Computed values

Task: estimate the HSE06 result for Cs2SiH6 (P-3m1).
Answer: calculated bandgap energy 3.20 eV

Q: What does HSE06 give for In2ZnCu2S5 (Cm)?
A: The calculated bandgap energy is 1.17 eV.

Q: What does HSE06 give for the (11-20) surface plane of Cu4NiCo (P3m1) (film thickness 6.2 Å)?
A: The calculated bandgap energy is 0.00 eV.

Task: estimate the LDA result for AlGe2Sb (I-42d).
Answer: calculated bandgap energy 0.30 eV

Q: What does MS-PBEl give for the (100) surface plane of ZnCu2Sr2O2S2 (I4/mmm) (film thickness 6.0 Å)?
A: The calculated bandgap energy is 0.52 eV.
When bulk ZnCu2Sr2O2S2 (I4/mmm) is measured, the band gap is 2.7 eV.

Q: What does r²SCAN+SOC give for the (001) surface plane of Ag2Pt3 (I4/mmm) (film thickness 10.1 Å)?
A: The calculated bandgap energy is 0.00 eV.

Q: What does HISS+SOC give for the (110) surface plane of AlNiLaMg (Cmc21) (film thickness 7.9 Å)?
A: The calculated bandgap energy is 0.00 eV.

Q: What does HSE06 give for CaSrCsO6I (R3)?
A: The calculated bandgap energy is 4.22 eV.

Q: What does HSE06 give for the (110) surface plane of Al3Zn (P4/mmm) (film thickness 6.0 Å)?
A: The calculated bandgap energy is 0.00 eV.

Q: What does HSE06 give for the (110) surface plane of PdW4Ta5 (P4/mmm) (film thickness 9.1 Å)?
A: The calculated bandgap energy is 0.00 eV.

Q: What does HSE06 give for the (11-20) surface plane of TaZr2C2N (P3m1) (film thickness 6.5 Å)?
A: The calculated bandgap energy is 0.00 eV.

Q: What does HISS+SOC give for ScHfRuCo (F-43m)?
A: The calculated bandgap energy is 0.00 eV.